Relaxed structures from a DFT study of N on O's site in HfO2 (P42/nmc)

They can include metastable forms and reference structures, such as a clean host or a free molecule. Learned potentials proposed many of the starting structures, and made any amorphous part.

A periodic cell (Hf20NO39, atomic moments summing to 0.8 μB), relaxed in r2SCAN with forces of up to 0.19 eV/Å left:
60
Lattice="3.5764 7.1528 -5.2019 3.5764 7.1528 5.2019 7.1528 -3.5764 -5.2019" pbc="T T T"
O 9.83 2.644 -8.091
O 8.065 4.46 -7.529
Hf 6.276 4.455 -6.528
Hf 9.836 4.462 -6.493
O 6.26 2.683 -5.505
O 9.883 2.67 -5.501
O 6.313 6.213 -5.487
O 9.844 6.25 -5.499
O 13.345 9.815 -5.491
O 8.069 0.915 -4.949
O 4.447 4.449 -4.948
O 8.089 4.446 -4.927
O 8.044 8.029 -4.918
O 11.577 8.044 -4.921
Hf 8.049 -0.833 -3.905
Hf 4.459 2.68 -3.889
Hf 8.057 2.683 -3.89
Hf 4.465 6.198 -3.905
Hf 8.031 6.225 -3.907
Hf 11.608 6.285 -3.898
Hf 8.04 9.829 -3.925
Hf 11.628 9.841 -3.924
O 6.267 -0.864 -2.886
O 2.667 2.658 -2.894
O 6.258 2.684 -2.911
O 9.849 2.703 -2.893
O 6.248 6.226 -2.886
O 9.819 6.235 -2.888
O 9.834 9.835 -2.902
O 6.263 9.874 -2.89
O 4.498 0.904 -2.327
O 8.056 0.941 -2.324
O 4.46 4.425 -2.324
O 8.021 4.461 -2.327
O 4.471 8.046 -2.316
O 11.61 8.026 -2.335
O 8.028 8.057 -2.326
O 8.061 11.645 -2.334
Hf 2.746 0.882 -1.262
Hf 6.283 0.891 -1.3
Hf 2.666 4.473 -1.318
Hf 6.235 4.475 -1.301
Hf 9.771 4.483 -1.263
Hf 6.258 8.055 -1.29
Hf 9.819 8.063 -1.327
Hf 6.274 11.623 -1.319
O 2.754 2.705 -0.29
O 6.26 2.683 -0.302
O 6.255 6.267 -0.296
O 9.785 6.304 -0.285
O 6.212 9.848 -0.3
O 4.517 4.475 0.282
O 8.05 4.488 0.284
O 8.005 8.071 0.275
N 0.897 0.895 0.353
O 4.471 8.047 0.363
Hf 4.484 6.234 1.305
Hf 8.059 6.292 1.295
O 6.273 6.285 2.315
O 4.469 8.047 3.099
